Calculated properties

- In3AlP3N in Pmm2: r2SCAN theoretical density 4.713 g/cm3, average nearest-neighbor distance ⟨dNN⟩ 2.300 Å, lattice parameter a 3.836 Å, b-axis lattice constant 8.046 Å, unit cell dimension c 5.461 Å, average distance from the N site to its 4 nearest neighbors 2.167 Å
- BaAg₂SiS₄ in #23: PBEsol B0 50 GPa
- Li₂PdF₃Cl in #38: r2SCAN atomic volume 14.0 Å^3/atom
- MgSn₂S₂Se in #139: PBEsol extinction coefficient at 193 nm 2.112
- K2TeBr4I2 in I4/m, +3% biaxial strain in the (001) plane: rSCAN calculated energy band gap 1.99 eV
- HgSnSe in #67, +1% isotropic strain within the (001) plane: LDA calculated energy band gap 0.00 eV
- Ti₂VSi₃ in #38: r2SCAN atomic volume 13.9 Å^3/atom
- CaCdSn2O6 in Imm2: SevenNet-0+D3(BJ) (machine-learned potential) atomic volume 12.7 Å^3/atom
- Au₈Sn in #139: SOGGA calculated energy band gap 0.00 eV
- ordered HgSe₀.₆Te₀.₄ in #160: PBEsol atomic volume 31.1 Å^3/atom
- InB₄NAs₄ in #160, +1.2% isotropic strain within the (101̄0) plane: r2SCAN atomic volume 14.5 Å^3/atom
- K2Li2PbO4 in C2/m: HSE06 lattice parameter a 12.13 Å, b-axis lattice constant 3.371 Å, unit cell dimension c 6.335 Å, theoretical density 4.975 g/cm3, average nearest-neighbor distance ⟨dNN⟩ 2.159 Å, β (conventional cell) 110.6 degrees
- B₄P₃Sb in #38, [100] axis strained uniaxially by -0.75%: LDA calculated energy band gap 0.38 eV
- HgSb₂Se₂Cl₂ in #12: PBEsol (remark: doubtful) harmonic mean of the directional hole effective masses 0.414 m₀
- chalcopyrite MgGeP₂: r2SCAN+D3(BJ) (remark: without LO-TO splitting) highest phonon wavenumber at q = 0 (without LO–TO splitting) 397 cm-1
- cinnabar (HgS) in P3221, +1.5% shear strain between [0001] and [1-100]: rVV10 (remark: without LO-TO splitting) highest phonon wavenumber at q = 0 (without LO–TO splitting) 312 cm-1 [observed: unstrained HgS (cinnabar, P3121): highest zone-centre phonon = 347.6 cm⁻¹ (powder, Raman spectroscopy)]
- ordered Mg₀.₈Cd₀.₂Se in #160: r2SCAN calculated energy band gap 2.28 eV
- CsRbHfCl₆ in #216: r2SCAN (remark: doubtful) harmonic mean of the directional hole effective masses 1.873 m₀
- SrTe in P63/mmc, at 1.5 GPa: PBEsol (remark: without LO-TO splitting) highest phonon wavenumber at q = 0 (without LO–TO splitting) 171 cm-1
- CuInS₂ in #31: PBEsol formation enthalpy -0.46 eV atom⁻¹ [observed: CuInS2 (I-42d): formation enthalpy = -222 kJ/mol (give or take 0.034, from 902 to 1,110 K, by Knudsen-cell mass spectrometry)]
- Zr₃SSe₅ in #156, under an applied pressure of 2 GPa: GFN1-xTB (tight binding) (remark: doubtful: it relaxed to a cell whose proportions differ from the given one's by over 8%; without LO-TO splitting) highest phonon wavenumber at q = 0 (without LO–TO splitting) 263 cm-1
- ordered Hg₀.₅Zn₀.₅Se₀.₇₅Te₀.₂₅ in #8, -1.2% isotropic strain within the (001) plane: PBEsol energy relative to the unstrained structure 1.674 meV/atom, mean in-plane stress (negative in compression) -0.839 GPa
- TaAuAl in #189: r2SCAN atomic volume 16.8 Å^3/atom
- Cd3SSeTe in Imm2, on the lattice of Hg3SSeTe: PET-OMat-S (machine-learned potential) lowest q = 0 optical phonon frequency ν_opt (minus sign if imaginary) 37.38 cm-1
- CsTiO₆Br in #149: LDA (remark: without LO-TO splitting) highest phonon wavenumber at q = 0 (without LO–TO splitting) 677 cm-1
- Pb₂CdSSe₂ in #44: PBEsol formation enthalpy -0.51 eV atom⁻¹
- KInO₂ in #166, with the lattice vectors of KLuO₂: PBEsol calculated energy band gap 1.99 eV
- CuCrSe₂ in #160: r2SCAN+rVV10 largest atomic spin magnetic moment 3.055 μB
- GaAl₂N₃ in #186, under an applied pressure of 8 GPa: PET-OMat-S (machine-learned potential) atomic volume 10.6 Å^3/atom
- Cd2Hg2ZnSe5 in Cm, +0.75% biaxial strain in the (001) plane: HSE06 calculated energy band gap 0.84 eV
- Si3Sn in I4/mmm: CHGNet 0.3.0 (machine-learned potential) atomic volume 19.1 Å^3/atom
- NiS in #225: r2SCAN formation enthalpy -0.33 eV atom⁻¹ [observed: NiS (millerite, R3m): formation enthalpy = -82 kJ/mol (298.15 K)]